Computed values

Within HSE06, Rb2PdF5 in P4/mmm (-1.2% biaxial strain in the (100) plane) is found to have a V/N of 19.8 Å³ per atom.
CaSbO2Cl in P21/m (+2% biaxial strain in the (001) plane, other dimensions held) was studied in GW (G₀W₀@HSE06), where its calculated lowest direct band-gap energy E_dir equals 5.882 eV.
Within Stillinger-Weber (force field), ZnCd2Te3 in Cmc21 is found to have a GH of 20.27 GPa, a polycrystalline Young's modulus (Hill) of 53.07 GPa, a ν (Hill average) of 0.309, a longitudinal acoustic velocity (polycrystalline average) of 3.549 km/s, a vt (polycrystal) of 1.866 km/s and a Debye temperature from elastic constants of 195.7 K.
Mg4Mn4Si3Ge in I4mm (+1.5% uniaxial strain along [110], other dimensions held) was studied in PBEsol (remark: not the ground state; without LO-TO splitting), where its maximum zone-center phonon frequency (no LO-TO splitting) equals 370 cm^-1.
Within HSE06, VTa5 in Cmmm (+1.5% isotropic strain within the (010) plane) (remark: without LO-TO splitting) is found to have a maximum zone-center phonon frequency (no LO-TO splitting) of 230 cm^-1.
Ta2Y4LaO12 in Cm was studied in r2SCAN+D3(BJ)-ATM (remark: doubtful: a missing or small moment may come from starting with too little spin, or none), where its density of electronic states g(E) within roughly 0.4 eV on either side of the Fermi level equals 0.078 states/eV per atom.
wurtzite GaN in P63mc (+4.5% shear strain between [1-100] and [11-20]) was studied in HISS, where its calculated lowest direct band-gap energy E_dir equals 4.087 eV, its E_strained − E_unstrained equals 9.001 meV/atom and its τ_shear equals 5.747 GPa. When unstrained GaN (hexagonal, P63mc) is measured, the band gap is 3.4 eV.
Within mBEEF, Cd2Hg2SSeTe2 in Amm2 is found to have a V/N of 31.4 Å³ per atom.
ZrHf3C2N2 in P-6m2 was studied in PBEsol, where its electrical resistivity at 300 K equals 24.7 μΩ cm.
AgPt6Sb in Fm-3m was studied in PBEsol, where its bulk elastic modulus equals 232 GPa.
Within r2SCAN, Pd2RbCs3Te2Se2 in P1 is found to have a hole conductivity effective mass (directional harmonic mean) of 1.327 m₀, a highest zone-center phonon frequency of the computed cell of 210.1 cm^-1 and a mixing enthalpy with respect to C2 Cs3RbPd2Te4 and C2 Cs3RbPd2Se4 of 14.67 meV/atom.
Within BLYP, magnesium peroxide in Pa-3 is found to have a formation enthalpy of -1.89 eV/atom. In the lab, it shows a formation enthalpy of -148.9 kcal/mol, or -2.152 eV/atom (298 K).
SnCa6O8 in Fm-3m (P = 3 GPa) was studied in r2SCAN, where its cell parameter a equals 9.466 Å, its mass per unit volume equals 3.815 g/cm³, its average distance from each atom to its closest neighbor equals 2.242 Å, its minimum first-shell coordination distance d_min of O equals 2.100 Å, its first-shell O bond distance (max.) equals 2.367 Å and its change in cell volume equals -2.575 %.
Within PBEsol, IrBa in P63/mmc is found to have a (ρλ)_c of 7.245 10⁻¹⁶ Ω m².
Within HSEsol, TaPd2P2 in P-3m1 is found to have a calculated VBM–CBM gap of 0.00 eV.
Within HSE06, Cu3Rh2 in R-3m is found to have a lowest Γ-point phonon frequency excluding acoustic modes (imaginary reported as negative) of 66.96 cm^-1.
Nb6TaTi in Amm2 was studied in SG4, where its V/N equals 17.4 Å³ per atom.
Within HSEsol, Zn3AuSc4 in P4/mmm is found to have a density of electronic states g(E) within roughly 0.2 eV on either side of the Fermi level of 0.363 states/eV per atom.
Within PBEsol, SbGaF6 in R-3 (lattice fixed to that of SbAlF6) (remark: without LO-TO splitting) is found to have a maximum zone-center phonon frequency (no LO-TO splitting) of 565 cm^-1.
HfNbTa2Ge2 in Cmcm was studied in optB88-vdW, where its density of electronic states g(E) within roughly 0.4 eV on either side of the Fermi level equals 0.483 states/eV per atom.
YLiS2 in I41/amd (+1.6% isotropic strain within the (001) plane) was studied in HSE06, where its calculated VBM–CBM gap equals 2.94 eV.
AlW3Nb2 in R-3m was studied in PET-OMat-S (machine-learned potential) (remark: without LO-TO splitting), where its maximum zone-center phonon frequency (no LO-TO splitting) equals 482 cm^-1.
KHCl2 in I4/mcm was studied in PET-MAD-S 1.6 (machine-learned potential) (remark: without LO-TO splitting), where its maximum zone-center phonon frequency (no LO-TO splitting) equals 834 cm^-1.
rhombohedral perovskite lanthanum gallate (P = 10 GPa) was studied in HSE06, where its V/N equals 11.2 Å³ per atom. In experiments on LaGaO3 (R-3c) at ambient pressure, the volume is 11.91 Å³/atom (diffraction).
Within HSE06, Nb2TiB6 in R-3m is found to have a bulk elastic modulus of 299 GPa.
Al4P3As in P-4m2 (-1% isotropic strain within the (001) plane) was studied in DD-RSH-CAM, where its calculated lowest direct band-gap energy E_dir equals 2.306 eV.
LiRbGeF6 in P312 was studied in PET-MAD-S 1.6 (machine-learned potential), where its lowest Γ-point phonon frequency excluding acoustic modes (imaginary reported as negative) equals 67.64 cm^-1.
Within rSCAN, ZnSrSi in I41md (remark: doubtful: it includes the strain energy of another functional's geometry) is found to have a formation enthalpy of -0.42 eV/atom.
Within PET-MAD-S 1.6 (machine-learned potential), KFr2AsH2F4 in I4/mmm is found to have a V/N of 20.6 Å³ per atom.
NbRuNiAl in I-4m2 was studied in HSE06, where its V/N equals 13.9 Å³ per atom.
Within r2SCAN, BaSiF6 in Fm-3m (+4.5% biaxial strain in the (001) plane, other dimensions held) is found to have a static dielectric constant κ of 6.3.
NbRb2O3F in I4mm was studied in SevenNet-0 (machine-learned potential) (remark: without LO-TO splitting), where its maximum zone-center phonon frequency (no LO-TO splitting) equals 782 cm^-1.